Formula & Symmetry & Case & Functional & Remark & Result & observed \\
\hline
magnesium scandium gallium oxide MgScGaO$_{4}$ & No. 160 & -0.8% biaxial strain parallel to (0001) & PET-OMAD-S (machine-learned potential) & - & E$_{strain}$ 1.303 meV/atom; average in-plane normal stress (+ tensile, − compressive) -2.353 GPa & - \\
calcium niobium oxide Ca$_{4}$Nb$_{2}$O$_{9}$ & No. 164 & - & SCAN & doubtful: it includes the strain energy of another functional's geometry & formation energy per atom -3.05 eV atom⁻¹ & - \\
tantalum tungsten molybdenum phosphide TaWMo$_{2}$P$_{4}$ & No. 25 & - & RPBE & - & DOS near E$_{F}$ (about ±0.2 eV) 0.386 states/eV per atom & - \\
monoclinic Pb4SSeTe2 & C2/m & - & LDA & - & formation energy per atom -0.45 eV atom⁻¹ & - \\
MnTi2O4 & Fd-3m & - & TPSS & - & DOS near E$_{F}$ (about ±0.4 eV) 0.499 states/eV per atom; spin polarization near E$_{F}$ -48.39 %; maximum site-projected spin moment 4.169 μ_B & - \\
In2GeSiO7 & Cm & +1.5% biaxial strain in the (100) plane, other dimensions held & MACE-MPA-0 (machine-learned potential) & - & E$_{strain}$ 5.122 meV/atom; average in-plane normal stress (+ tensile, − compressive) 4.113 GPa & - \\
rutile GeO$_{2}$ & - & - & PBEsol & - & lattice parameter along the a axis 4.426 Å; unit-cell parameter c 2.887 Å; density 6.144 g/cm^3; average nearest-neighbor distance 1.885 Å; min. Ge–1NN distance 1.885 Å; maximum first-shell Ge–neighbour separation r$_{max}$ 1.917 Å & a = 4.4, c = 2.87 Å (C4 (rutile) type), density = 6.279 g/cm³ (rutile structure, 298 K) \\
tantalum oxide Ta$_{2}$O$_{5}$ & No. 12 & -0.5% biaxial strain parallel to (001) & LDA & - & average volume per atom 13.1 Å³ per atom & unstrained Ta2O5 (Pmmm): volume = 12.73 Å³/atom (diffraction) \\
Mn2PCl & P3m1 & no spin & r²SCAN & - & calculated band-gap energy 0.00 eV & - \\
Mn3Ga & Pm-3m & - & PBEsol & - & formation energy per atom 0.04 eV atom⁻¹ & - \\
MgPbS2 & P-6m2 & - & rev-vdW-DF2 & - & formation energy per atom -0.82 eV atom⁻¹ & - \\
indium copper gallium oxide InCuGa$_{2}$O$_{4}$ & No. 187 & +0.8% biaxial strain parallel to (10$\bar{1}$0) & PBEsol & - & unit-cell parameter c 12.35 Å; density 6.633 g/cm^3; average nearest-neighbor distance 1.978 Å; min. O–1NN distance 1.854 Å; maximum first-shell O–neighbour separation r$_{max}$ 2.278 Å; lattice strain Δd/d$_{0}$ of the (10$\bar{1}$0) planes -0.513 % & - \\